With r2SCAN meta-GGA, we obtain for WHfS4 (space group No. 187) (remark: doubtful) a DOS within ~0.4 eV of E_F of 0.128 states/eV per atom.

Calculations on neutral antisite germanium on the tin sublattice (site 1 of 2) in Sn3GeO8 (space group No. 65) (relative to the pure elements, supercell of 48 atoms) with r2SCAN meta-GGA yield an energy of formation of 0.62 eV.

Calculations on the (010) orthorhombic nickel monogermanide surface (7.0 Å slab) with GGA-PBE yield a mean distance to the closest neighbouring atom of 2.348 Å, a vertical distance between the film's topmost and bottommost nuclei of 5.251 Å and a min. internuclear distance of 2.334 Å.

With DFT-LDA, we obtain for FeNiB (space group Ima2) a net spin moment of 0.76 Bohr magnetons per atom.

With DFT-LDA, we obtain for the (100) ZrNiSi2 surface (space group No. 31) (3.9 Å slab) a WF of 4.35 eV.

With PET-MAD-S 1.6 (machine-learned potential), we obtain for the (11-20) surface of GaSe (space group P63/mmc) (9.6 Å film) a surface energy per unit area of 0.20 J/m².

Calculations on a sheet of ZrMoSe2Te2 (space group Pm) (2 layers) with r2SCAN+rVV10 yield a DOS within ~0.2 eV of E_F of 0.525 states/eV per atom.

Calculations on the neutral cobalt self-interstitial in CoNiSi4 (space group No. 166) (24-atom host supercell) with WC yield a DOS within ~0.4 eV of E_F of 0.217 states/eV per atom.

In the lab, SnSe (Pnma) shows a smallest direct gap of 1.07 eV (orthorhombic (GeS-type, Pnma), single crystal, 20 K, photoreflectance). Calculations on alpha-stannous selenide (space group No. 62) with GLLB-SC yield a calculated minimum direct band gap of 1.235 eV.

With r2SCAN meta-GGA, we obtain for a neutral oxygen monovacancy (site 2 of 3) in HfTi3O8 (space group No. 21) (36-atom host supercell) a calculated largest gap near E_F of 2.648 eV and a calculated E_LUMO − E_HOMO of 0.096 eV.

With r2SCAN meta-GGA, we obtain for silicon substituting for bismuth in In2GaP2Bi (space group No. 156) (1 out of 4) (remark: doubtful) an energy of substitution of 0.10 eV.

Calculations on a neutral O vacancy (next to 4 Mg and 2 Zn) in Mg2CdZnO4 (space group P4/mmm) (32-atom cell, from the pure elements) with GGA-PBE yield an energy of formation of 5.04 eV.

With GGA-PBE, we obtain for the (111) lanthanum hexaboride surface (space group No. 221) (9.5 Å slab) a DOS within ~0.2 eV of E_F of 0.074 states/eV per atom.

Calculations on the (110) surface of C (space group Fd-3m) (8.8 Å film, hydrogen-capped) with r2SCAN meta-GGA yield an IP of 3.13 eV.

With DFT-LDA, we obtain for a nanosheet of CdI2-type magnesium diiodide (1L nanosheet) a calculated minimum direct band gap of 4.107 eV.

Calculations on neutral antisite zinc on the cobalt sublattice in Co3Zn2O8 (space group No. 186) (relative to the pure elements, supercell of 26 atoms) with optB86b-vdW (remark: doubtful: it includes the strain energy of another functional's geometry) yield an energy of formation of 1.64 eV.